Computed values

| formula | space group | case | theory | remark | result | measured |
|---|---|---|---|---|---|---|
| cubic perovskite BaFeO3 | - | under biaxial strain of +2.4% in the (111) plane, other dimensions fixed | DFT-LDA | - | magnetization M 0.7 μB per atom | unstrained BaFeO3 (cubic perovskite, Pm-3m): saturation moment per atom = 0.7 μB (powder, in a saturating field, magnetisation) |
| BeCdO2 | I-42d | at 12 GPa | hybrid DFT (HSE06) | - | calculated lowest direct band-gap energy E_dir 3.255 eV | - |
| MgZrZn | P4/nmm | +3.6% biaxial strain in the (001) plane | HSE12s | without LO-TO splitting | highest phonon wavenumber at q = 0 (without LO–TO splitting) 252 cm⁻¹ | - |
| tetragonal Ru2AlP | #123 | - | hybrid DFT (HSE06) | doubtful: it includes the strain energy of another functional's geometry | ΔHf -0.8 eV atom⁻¹ | - |
| orthorhombic CsKAuBi | #40 | - | DFT (PBEsol) | without LO-TO splitting | highest phonon wavenumber at q = 0 (without LO–TO splitting) 151 cm⁻¹ | - |
| cubic ScZrRuIr | #216 | - | DFT-LDA | - | ΔHf -0.8 eV atom⁻¹ | - |
| tetragonal TiPtAg | #129 | - | HSE12s | - | atomic volume 16 Å3/atom | - |
| RbTlBa2Br6 | R3 | - | DFT (PBEsol) | - | lowest ω_opt(Γ) (< 0 if imaginary) 31.98 cm⁻¹; ε∞ (isotropic average) 3.076; orientationally averaged refractive index in the long-wavelength limit 1.754; optical anisotropy Δn (ne − no) -0.024 | - |